Calculated properties

With PBEsol, we obtain for LaLuNb2O8 in I-4 a static ε_r of 21.2.

With PBEsol+D3(BJ)-ATM, we obtain for HfInIrMg in F-43m (remark: doubtful) a static ε_r of 32.7.

Calculations on AlTaO4 in I41md with PBEsol yield a static ε_r of 31.8.

With PBEsol, we obtain for t-O2Zr a static ε_r of 51.7. In experiments on it, the static permittivity is 26 (tetragonal, ceramic, 298 K, at 100 kHz).

With PBEsol, we obtain for BiInS3 in P2_1/m a static ε_r of 33.0.

Calculations on B7NAs6 in R3 with r²SCAN yield a static ε_r of 9.8.

Calculations on B2CS in I-42d with PBEsol (remark: doubtful) yield a static ε_r of 9.3.

Calculations on YNbO4 in I41/amd (+4.5% shear strain between [100] and [001]) with r²SCAN yield a static ε_r of 12.6.

With PBEsol, we obtain for As2BrISr4 in R-3m a static ε_r of 12.6.

Calculations on O6SbScZn2 in R3 with r²SCAN yield a static ε_r of 18.5.

Calculations on AgCdCsSe2 in Cmme with r²SCAN yield a static ε_r of 9.8.

With PBEsol, we obtain for Ga2SiS in I-42d a static ε_r of 15.7.

With r²SCAN, we obtain for BiGe2O10Sb3 in P1 a static ε_r of 22.0.

With PBEsol+D3(BJ)-ATM, we obtain for K4TeSe in P4/mmm a static ε_r of 5.7.

Calculations on RbO2Cl in Cmcm (-1% biaxial strain in the (001) plane) with r²SCAN yield a static ε_r of 5.4.

Calculations on zinc-blende BP in F-43m with PBEsol yield a static ε_r of 9.4. As measured, it has a static permittivity of 11.

Calculations on BaSr2Al2MoO9 in P-3m1 with r²SCAN yield a static ε_r of 29.1.

Calculations on Cs3ReO4 in I-42m with LDA yield a static ε_r of 9.3.

With PBEsol, we obtain for SrInP in P3m1 (remark: doubtful) a static ε_r of 17.3.

Calculations on Sr3SSe2 in Immm with r²SCAN yield a static ε_r of 10.6.

With PBEsol, we obtain for CdB2O4 in Cccm (+0.8% uniaxial strain along [100]) a static ε_r of 11.2.

Calculations on K2ZrTeO6 in Fm-3m with LDA+U yield a static ε_r of 17.4.

Calculations on LiScPtSn in F-43m with PBEsol yield a static ε_r of 24.1.

Calculations on RbNaMg2As2 in P4mm with SG4 (remark: doubtful) yield a static ε_r of 14.5.